Formula, Symmetry, Case, Theory, Remark, Result, experiment
CdMgSSe, #123, -, MS-B86bl, -, average DOS within approximately ±0.2 eV of the Fermi level 0.067 states/eV per atom, -
SrCdO2, P4/mmm, -, WC, -, average DOS within approximately ±0.2 eV of the Fermi level 0.063 states/eV per atom, -
Al2CuSe3I, #8, at 4 GPa, GGA-PBEsol, -, lowest Γ-point phonon frequency excluding acoustic modes (imaginary reported as negative) 35.50 cm-1, -
V2B3, #63, +2% biaxial strain in the (001) plane, r²SCAN, -, unit-cell parameter a 3.082 Å; unit-cell parameter b 18.70 Å; length of lattice vector c 2.949 Å; volumetric mass density 5.247 g/cm^3; average distance from each atom to its closest neighbor 1.955 Å; shortest B nearest-neighbour distance 1.723 Å, "V2B3 (Cmcm): a = 3.06, b = 18.429, c = 2.984 Å (diffraction, on the paper's own axes)"
Sc7GaN8, P4/mmm, -, PET-OMAD-S (machine-learned potential), -, bulk modulus B_0 192 GPa, -
Au2RbCs3As2, #6, on the lattice of Cs3RbAu2Sb2, GGA-PBEsol, doubtful, average high-frequency dielectric constant 7.146; polarization-averaged long-wavelength refractive index 2.673, -
WZnN2, #194, -, PBEsol on HSE06 bands + SOC, -, hole mobility perpendicular to the c axis at 300 K 77.32 cm²/(V s); hole mobility parallel to c at T = 300 K 76.17 cm²/(V s); ⟨μ_h⟩ in the strained plane (300 K) 76.74 cm²/(V s); component of the hole mobility tensor normal to the strained plane at 300 K 77.32 cm²/(V s), -
B5N4As, #82, -, r²SCAN, doubtful, electron band mass 0.35 m_e, -